Computed values

HoMn2 (Fd-3m); PBEsol (remark: doubtful); net spin moment 1.04 μ_B/atom; vs observed: HoMn2 (C15 cubic Laves, Fd-3m): saturation moment per atom 2.15 μB (4 K, net of Ho and Mn sublattices, neutron profile refinement)
CeCuHf2N4 (Cmcm, No. 63); r2SCAN; net spin moment 0.08 μ_B/atom
IrCoPb2 (P4/mmm, No. 123); HSE06; net spin moment 0.59 μ_B/atom
Mn3Pd4 (C2/m, No. 12); HSE06 (remark: not the ground state); net spin moment 2.03 μ_B/atom
GdAsO4 (I41/a); HSE06; net spin moment 1.17 μ_B/atom
Sr2FeNbO6 (I4/m); vdW-DF2 (remark: not the ground state); net spin moment 0.50 μ_B/atom
MnMoAs2 (Pmn21, No. 31), spins up-down-up-down; LDA; net spin moment 0.00 μ_B/atom
Ag4Co (Ibam), +1.5% uniaxial strain along [100], other dimensions held; r2SCAN; net spin moment 0.38 μ_B/atom
Fe7Pd3 (P3m1, No. 156), on the lattice of Fe7Co3; PBEsol (remark: doubtful: it relaxed to a cell whose proportions differ from the given one's by over 8%); net spin moment 0.12 μ_B/atom
CuGa4MnSe8 (R3m, No. 160), +4.5% biaxial strain in the (0001) plane; PBEsol; net spin moment 0.26 μ_B/atom
MoReS4 (P-6m2, No. 187); HLE17; net spin moment 0.15 μ_B/atom
Co2NiIn3 (P4/mmm); MS1; net spin moment 0.36 μ_B/atom
Hf2FeZn (P4/mmm); LDA; net spin moment 0.09 μ_B/atom
Fe2Cr3O8 (R3m, No. 160); HSE03 (remark: doubtful: the run may have ended in a false, metastable or unconverged electronic or spin state); net spin moment 0.46 μ_B/atom
TiCo2Ga (Fm-3m); LDA; net spin moment 0.00 μ_B/atom; vs observed: saturation moment per atom 0.188 μB (at 4.2 or 5 K)
Co2PtNi (P4/mmm, No. 123), -2.4% biaxial strain in the (001) plane; PBEsol+SOC; net spin moment 1.10 μ_B/atom
CoAgNi6 (P2/m, No. 10); HSE12s; net spin moment 1.00 μ_B/atom
Fe2PtCoNi4 (P4/mmm, No. 123); HISS; net spin moment 1.49 μ_B/atom
FeRh4ZnIn2 (P4/mmm, No. 123); LDA; net spin moment 0.54 μ_B/atom
MnFe8Pt2Pd (Amm2, No. 38), +6.75% shear strain between [001] and [010]; PBEsol (remark: not the ground state); net spin moment 2.10 μ_B/atom
Cs2MnFeC6N6 (Fm-3m, No. 225); HSE06; net spin moment 0.31 μ_B/atom
Rh4Ni3 (Cm, No. 8), at 7.5 GPa; r2SCAN; net spin moment 0.58 μ_B/atom
MoSn2S4Se2 (C2/m, No. 12); OFR2; net spin moment 0.20 μ_B/atom
Ta2CrFe (P42/mmc, No. 131); v2-sregTM; net spin moment 0.05 μ_B/atom
FeBr3 (R-3, No. 148), at 1 GPa; HISS; net spin moment 0.00 μ_B/atom
RuCoPtPd (Pmmm, No. 47); PBEsol; net spin moment 0.62 μ_B/atom
Co2B (I4/mcm, No. 140); r2SCAN (remark: doubtful: two programs disagree under PBEsol); net spin moment 0.89 μ_B/atom; vs observed: net moment 0.54 μB/atom (at a low temperature, by magnetometry, on a single crystal)
MoCo5Si4 (P4/mmm, No. 123); PBEsol+SOC; net spin moment 0.22 μ_B/atom
Fe2Co5Ni (I4/mmm, No. 139), -2% uniaxial strain along [001]; PBEsol; net spin moment 1.68 μ_B/atom
Ba3NiO4 (R-3c, No. 167), +1% biaxial strain in the (0001) plane; HSE06; net spin moment 0.25 μ_B/atom
CsNiRhCl6 (P-31m, No. 162), +4.5% shear strain between [11-20] and [1-100]; r2SCAN; net spin moment 0.22 μ_B/atom
CrCo4Ga3 (P4/mmm, No. 123); r2SCAN; net spin moment 0.49 μ_B/atom; vs observed: CoCr0.25Ga0.75 (alloy): saturation moment per atom 0.35 μB (0 K, quenched, bulk magnetic measurements)